2H-MoTe$_{2}$ [P6$_{3}$/mmc, No. 194], +1% equibiaxial strain in (0001); DFT-LDA (remark: without LO-TO splitting); highest phonon wavenumber at q = 0 (without LO–TO splitting): 291 cm⁻¹ [experiment: unstrained MoTe2 (P63/mmc): highest zone-centre phonon = 290 cm⁻¹ (micro-Raman)]
IrO$_{2}$ [P4$_{2}$/mnm, No. 136]; GGA-PBEsol (remark: without LO-TO splitting); highest phonon wavenumber at q = 0 (without LO–TO splitting): 750 cm⁻¹ [experiment: highest zone-centre phonon = 752 cm⁻¹ (rutile, A1g, highest of Raman-active modes only, Raman scattering)]
GeSi$_{5}$ [P3m1, No. 156]; GGA-PBE (remark: without LO-TO splitting); highest phonon wavenumber at q = 0 (without LO–TO splitting): 493 cm⁻¹
Cd$_{4}$Te$_{3}$Se [P-43m, No. 215], +3% equibiaxial strain in (111); PBE+D3(BJ) (remark: without LO-TO splitting); highest phonon wavenumber at q = 0 (without LO–TO splitting): 160 cm⁻¹
AlGa$_{2}$PAs$_{2}$ [I-4m2, No. 119], (001)-plane biaxial strain: +3%, cell clamped out of plane; GGA-PBE (remark: without LO-TO splitting); highest phonon wavenumber at q = 0 (without LO–TO splitting): 352 cm⁻¹
SnSi3 [R3m], on the lattice of GeSi3; PET-MAD-S 1.6 (machine-learned potential) (remark: without LO-TO splitting); highest phonon wavenumber at q = 0 (without LO–TO splitting): 545 cm⁻¹
fluorite-type ScH$_{2}$ [Fm-3m, No. 225]; PET-OMAD-S (machine-learned potential) (remark: without LO-TO splitting); highest phonon wavenumber at q = 0 (without LO–TO splitting): 1193 cm⁻¹
BiLiO$_{3}$ [R-3c, No. 167]; SevenNet-l3i5 (machine-learned potential) (remark: without LO-TO splitting); highest phonon wavenumber at q = 0 (without LO–TO splitting): 603 cm⁻¹
AlH3 [R-3c], -2% uniaxial strain along [0001]; PET-OMAD-S (machine-learned potential) (remark: without LO-TO splitting); highest phonon wavenumber at q = 0 (without LO–TO splitting): 1966 cm⁻¹
AlIn$_{4}$P$_{5}$ [R3m, No. 160]; PET-OMat-S (machine-learned potential) (remark: without LO-TO splitting); highest phonon wavenumber at q = 0 (without LO–TO splitting): 424 cm⁻¹
MoZrN$_{2}$ [R-3m, No. 166]; MACE-MPA-0 (machine-learned potential) (remark: without LO-TO splitting); highest phonon wavenumber at q = 0 (without LO–TO splitting): 430 cm⁻¹
RuCo2Ni [P-6m2]; PET-OMat-S (machine-learned potential) (remark: without LO-TO splitting); highest phonon wavenumber at q = 0 (without LO–TO splitting): 272 cm⁻¹
SnS [Pnma]; GGA-PBEsol (remark: without LO-TO splitting); highest phonon wavenumber at q = 0 (without LO–TO splitting): 276 cm⁻¹
Cu$_{2}$O [R-3m, No. 166], under uniaxial strain of -1.2% in the [1-100] direction; GGA-PBEsol (remark: without LO-TO splitting); highest phonon wavenumber at q = 0 (without LO–TO splitting): 683 cm⁻¹ [experiment: unstrained Cu2O (Pn-3m): highest zone-centre phonon = 79 meV (Γ4- (Γ15-) mode)]
WCs$_{2}$F$_{4}$Cl$_{2}$ [P4/mmm, No. 123]; PET-MAD-S 1.6 (machine-learned potential) (remark: doubtful: it relaxed to a cell whose proportions differ from the given one's by over 8%; without LO-TO splitting); highest phonon wavenumber at q = 0 (without LO–TO splitting): 587 cm⁻¹
WSi3O8 [C2/m]; PET-OMat-S (machine-learned potential) (remark: without LO-TO splitting); highest phonon wavenumber at q = 0 (without LO–TO splitting): 890 cm⁻¹
V$_{3}$ZrN$_{4}$ [Pm-3m, No. 221]; MACE-MPA-0 (machine-learned potential) (remark: without LO-TO splitting); highest phonon wavenumber at q = 0 (without LO–TO splitting): 579 cm⁻¹
tetrataenite (FeNi); PET-OMat-S (machine-learned potential) (remark: without LO-TO splitting); highest phonon wavenumber at q = 0 (without LO–TO splitting): 284 cm⁻¹
Cr$_{2}$NaK$_{3}$O$_{8}$ [P-3m1, No. 164], under uniaxial strain of +1% in the [0001] direction; GGA-PBEsol (remark: without LO-TO splitting); highest phonon wavenumber at q = 0 (without LO–TO splitting): 983 cm⁻¹ [experiment: unstrained Cr2NaK3O8 (P-3m1): highest zone-centre phonon = 943.5 cm⁻¹ (powder, 297 K, infrared absorption)]
half-Heusler SnInLi; GGA-PBE (remark: without LO-TO splitting); highest phonon wavenumber at q = 0 (without LO–TO splitting): 200 cm⁻¹
AgCuAl2Se4 [I-4]; GGA-PBEsol (remark: without LO-TO splitting); highest phonon wavenumber at q = 0 (without LO–TO splitting): 361 cm⁻¹
MoWO$_{6}$ [P4cc, No. 103], (100)-plane biaxial strain: -1.5%, cell clamped out of plane; r²SCAN (remark: without LO-TO splitting); highest phonon wavenumber at q = 0 (without LO–TO splitting): 1063 cm⁻¹
ZrTaN2 [P-6m2], -2.25% uniaxial strain along [11-20]; PET-MAD-S 1.6 (machine-learned potential) (remark: without LO-TO splitting); highest phonon wavenumber at q = 0 (without LO–TO splitting): 703 cm⁻¹
Cd$_{2}$SeTe [R3m, No. 160], +1.2% equibiaxial strain in (0001); GGA-PBE (remark: without LO-TO splitting); highest phonon wavenumber at q = 0 (without LO–TO splitting): 162 cm⁻¹